Q: What does GGA-PBE give for C49-titanium disilicide(001) (7.1 Å thin film)?
A: The near-Fermi-level density of states (DOS, window half-width ≈ 0.2 eV) is 0.456 states/eV per atom.

Task: estimate the HSE06@PBE result for a slab model of the (110) surface of disilicon dinitride oxide (Si<sub>2</sub>N<sub>2</sub>O) (ca. 14 Å thick).
Answer: ionisation energy 7.68 eV

Q: What does GGA-PBE give for MnNiAlSi(110) [#216] (6.0 Å thin film) (remark: doubtful)?
A: The WF is 4.67 eV.

Q: What does GGA-PBEsol give for Hf<sub>2</sub>TiVO<sub>8</sub> [#2] (remark: doubtful)?
A: The near-Fermi-level density of states (DOS, window half-width ≈ 0.4 eV) is 0.277 states/eV per atom and the degree of spin polarisation around E<sub>F</sub> is 95.97 %.

Task: estimate the PBE+D3 result for Sn substituting for Ga in IGZO (InGaZnO<sub>4</sub>) [#160] (1 in every 4 substituted) (remark: doubtful: it includes the strain energy of another functional's geometry).
Answer: substitution energy E<sub>sub</sub> 2.10 eV

Q: What does HSE give for Al<sub>3</sub>As<sub>2</sub>Sb(11-20) [#156] (4.1 Å thin film)?
A: The calculated E<sub>g</sub> is 2.53 eV.

Q: What does LDA give for Li2CdSiO4 [C2221] (remark: doubtful)?
A: The hole conductivity effective mass (directional harmonic mean) is 2.653 m_0.

Task: estimate the GGA-PBE result for HfWO<sub>4</sub>(010) [#65] (14.0 Å thin film).
Answer: surface energy σ 0.73 J/m2

Task: estimate the GGA-PBE result for a sheet of SnSSe (remark: doubtful).
Answer: E<sub>vac</sub> − E<sub>CBM</sub> 5.18 eV

Task: estimate the r²SCAN result for F substituting for O (next to 2 Zr) in Ba2HfZrO6 [P4/mmm] (1 in 18) (remark: doubtful).
Answer: total magnetic moment per cell 0.222 Bohr magnetons and maximum atom-resolved spin moment 0.045 Bohr magnetons

Task: estimate the RPBE result for a neutral Al vacancy in InAl2P3 [Imm2] (30-atom cell, from the pure elements) (remark: doubtful: it includes the strain energy of another functional's geometry).
Answer: energy of formation 4.81 eV

Q: What does r²SCAN+D4 give for a two-dimensional (2D) nanosheet of Bi<sub>2</sub>Sb<sub>2</sub>Se<sub>3</sub>Te<sub>3</sub> [#6] (2 monolayers) (remark: doubtful)?
A: The E<sub>vac</sub> − E<sub>CBM</sub> is 4.91 eV.

Task: estimate the GGA-PBE result for the (001) surface of MnVO4 [P21/c] (9.8 Å film).
Answer: net magnetization 0.67 μ_B/atom

Q: What does HSE03 give for a (010) slab of HZO (HfZrO<sub>4</sub>) [#59] (5.4 Å thin film)?
A: The calculated minimum direct band gap is 3.784 eV.

Q: What does MACE-MPA-0 (machine-learned potential) give for a neutral Zr-on-Ge antisite defect (site 2 of 2) in HfZrGe<sub>2</sub>O<sub>8</sub> [#82] (24-atom cell, chemical potentials of the pure elements)?
A: The energy of formation is -4.34 eV.

Q: What does r²SCAN+rVV10 give for a two-dimensional (2D) nanosheet of H<sub>2</sub>CrO<sub>2</sub> [#36] (2 monolayers) (remark: not the ground state)?
A: The maximum atom-resolved spin moment is 3.017 Bohr magnetons.

Task: estimate the GGA-PBE result for the (001) surface of Ni [Fm-3m] (3.5 Å film).
Answer: WF 5.02 eV
In experiments on the (001) surface of Ni (Fm-3m), the work function is 5.22 eV ((001) face).

Task: estimate the r²SCAN result for a (0001) film of WSi2 (about 9 Å thick, with As for the outermost Si).
Answer: near-Fermi-level density of states (DOS, window half-width ≈ 0.2 eV) 0.562 states/eV per atom

Task: estimate the LDA result for SnZn2O3 [Cm].
Answer: calculated E<sub>g</sub> 0.29 eV

Task: estimate the GGA-PBE result for β-tin nitride(0001) [#176] (3.5 Å thin film).
Answer: surface energy σ 0.79 J/m2

Task: estimate the PBE+D3(BJ) result for the (11-20) surface of AgBiAsI [R3m] (12.5 Å film) (remark: doubtful: the cells may differ in a second way, such as a distortion that only some of them made, so their differences needn't come from the stated change).
Answer: calculated E<sub>g</sub> 0.87 eV

Q: What does revTPSS give for LaFe<sub>4</sub>P<sub>12</sub> [#204] (remark: doubtful)?
A: The near-Fermi-level density of states (DOS, window half-width ≈ 0.4 eV) is 0.288 states/eV per atom.

Task: estimate the MACE-MPA-0+D3(BJ) (machine-learned potential) result for Ba2SeSO6 [Pm, No. 6].
Answer: Hill-averaged shear modulus G<sub>H</sub> 25.12 GPa, Hill Young's modulus E<sub>H</sub> 64.66 GPa, maximum phonon frequency at Γ (simulation cell) 882.7 cm⁻¹, formation energy referenced to the P21/m phases of BaSO<sub>3</sub> and BaSeO<sub>3</sub> 1.530 meV atom⁻¹, ν (Hill average) 0.287 and longitudinal acoustic velocity (polycrystalline average) 4.257 km s⁻¹

Q: What does PET-OMat-S (machine-learned potential) give for Ru<sub>2</sub>Ni<sub>3</sub>Si<sub>10</sub> [#71]?
A: The Debye temperature derived from elastic moduli is 387.8 K.

Task: estimate the GGA-PBE result for FeCu(110) [#123] (8.7 Å thin film).
Answer: surface energy σ 2.07 J/m2

Task: estimate the GGA-PBEsol result for GaBP<sub>2</sub> [#115].
Answer: mean atomic volume 15.5 Å³ per atom

Task: estimate the MS2 result for CdHgSSe(11-20) [#160] (8.5 Å thin film).
Answer: ionisation energy 5.78 eV

Task: estimate the vdW-DF-cx result for a two-dimensional (2D) nanosheet of HfZrS<sub>4</sub> [#10] (3 monolayers).
Answer: ionisation energy 6.27 eV

Task: estimate the SevenNet-0 (machine-learned potential) result for SnO2 [P3221].
Answer: mean atomic volume 17.7 Å³ per atom
Measurements on SnO2 (P42/mnm) find a volume of 11.92 Å³/atom (diffraction).

Task: estimate the GGA-PBEsol result for Nb<sub>2</sub>RuPt(110) [#123] (4.0 Å thin film).
Answer: surface energy σ 2.58 J/m2

Task: estimate the SevenNet-0 (machine-learned potential) result for a (110) slab of thorium monosulfide (ThS) [#225] (4.0 Å thin film).
Answer: surface energy σ 0.98 J/m2

Task: estimate the GGA-PBE result for A7 antimony(10-11) (7.2 Å thin film).
Answer: surface energy σ 0.25 J/m2